DFT results

When the (010) surface of Ge1 O4 Ti1 in Cmmm, #65 (16.1 Å thick) is calculated with vdW-DF-cx, the ionization energy is 7.73 eV. When the (010) surface of O5 Ta1 V1 in P2₁/m, #11 (5.6 Å thick) is calculated with DFT (PBEsol), the ionization energy is 6.93 eV. When a sheet of Bi4Te3Se3 is calculated with PBE+D3(BJ), the ionization energy is 5.64 eV. When the (110) surface of Nowotny–Juza lithium zinc phosphide (6.1 Å thick) is calculated with PBE+D3(BJ), the ionization energy is 4.28 eV. When the (010) surface of Al1 Ga1 Li2 O4 in C2/m, #12 (5.8 Å thick) is calculated with HSE06@PBE, the ionization energy is 7.60 eV. We ran DFT-LDA on a sheet of Ge4 S1 Se1 Te2 in Pm, #6 (1 ML) and found that its ionization energy is 4.54 eV. We ran vdW-DF2 on a sheet of ordered SnSe₁.₂₅S₀.₇₅ in Cm, #8 (1 ML) (remark: doubtful) and found that its ionization energy is 6.35 eV. We ran r2SCAN meta-GGA on the (11-20) surface of CuPt-ordered InP₀.₅As₀.₅ (8.5 Å thick) and found that its ionization energy is 5.30 eV. We ran DFT (PBE) on the (010) surface of ordered Ge₀.₂₅Si₀.₇₅O₂ in Cmmm, #65 (9.1 Å thick) and found that its ionization energy is 7.55 eV. We ran DFT (PBEsol) on a sheet of Ge3 Mg1 O4 (remark: doubtful) and found that its ionization energy is 5.35 eV. We ran PBE+D3(BJ) on a sheet of ordered SbCl₁.₅I₁.₅ in P31m, #157 (1 ML) (remark: doubtful) and found that its ionization energy is 6.94 eV. When a sheet of Bi1 O4 P1 S4 Ta2 in Cm, #8 (1 ML) is calculated with rev-vdW-DF2 (remark: doubtful), the ionization energy is 6.56 eV. We ran HSE06 hybrid DFT on the (010) surface of Al1 As2 Ga2 N1 in Imm2, #44 (7.7 Å thick) and found that its ionization energy is 4.88 eV. We ran DFT-LDA on a sheet of ordered WS₀.₅Se₁.₅ in C2/m, #12 (1 ML) (remark: doubtful) and found that its ionization energy is 5.32 eV. When the (110) surface of CaYAsS in P4/mmm (5.7 Å film) is calculated with revPBE, the ionization energy is 4.04 eV. We ran DFT (PBEsol) on the (110) surface of chalcopyrite copper indium selenide in I-42d, #122 (8.3 Å thick) and found that its ionization energy is 5.06 eV. Measurements on CuInSe2 (I-42d) find an ionisation energy of 5.65 eV (single crystal, (011) face, photoelectron spectroscopy).